Simulation summary

- ordered In0.4Ga0.6Sb (C2): SevenNet-l3i5 (machine-learned potential) enthalpy of formation -0.13 eV atom⁻¹
- BiScO3 (R3c): PW91 (remark: doubtful: it includes the strain energy of another functional's geometry) enthalpy of formation -2.39 eV atom⁻¹
- ScGaAl2P4 (P4/mmm), under biaxial strain of +3% in the (001) plane: optB88-vdW average DOS within approximately ±0.2 eV of the Fermi level 0.291 states/eV per atom
- delafossite AgTaN2 (R-3m), +1% biaxial strain in the (11-20) plane: DFT-LDA theoretical minimum vertical band gap 1.152 eV
- W2Se3S (Pm): r2SCAN+D3(BJ) atomic volume 20.0 A^3/atom
- GdCo3B2 (P6/mmm): GGA-PBEsol atomic volume 10.6 A^3/atom; vs observed: volume = 11.15 Å³/atom (diffraction)
- TiNb2TaC4 (P2/m): r²SCAN atomic volume 11.0 A^3/atom
- Sn3GeTe3Se (R3m), under biaxial strain of -1% in the (0001) plane: GGA-PBE strain energy 1.023 meV/atom, average in-plane stress (tensile positive) -0.483 GPa
- MgZnSe2 (R-3m): HSE06@PBE theoretical Eg 1.10 eV
- NdMn2Si2 (I4/mmm), uniaxial strain ∥ [001]: +2%, transverse dimensions constant: GGA-PBEsol average nearest-neighbor distance ⟨dNN⟩ 2.493 Å, minimum first-shell coordination distance d_min of Mn 2.356 Å, longest Mn bond length in the first coordination shell 2.356 Å
- FeSe (P63/mmc), at 3 GPa: WC (remark: doubtful; without LO-TO splitting) top zone-centre optical mode 224 cm^-1
- YZnSn (Ima2), keeping the LaZnSn lattice: GGA-PBEsol average nearest-neighbor distance ⟨dNN⟩ 2.787 Å, average Y-site bond length (12 nearest neighbors) 3.357 Å